compound	symmetry	system	method	total magnetic moment per atom [μB per atom]	expt.
NiFe	R-3m, #166	-1% axial strain in the [11-20] direction	DFT (PBE)	1.53	unstrained Fe0.5Ni0.5 (alloy, Fm-3m): saturation moment per atom 1.69 μB (experimental value quoted from Swartzendruber et al.)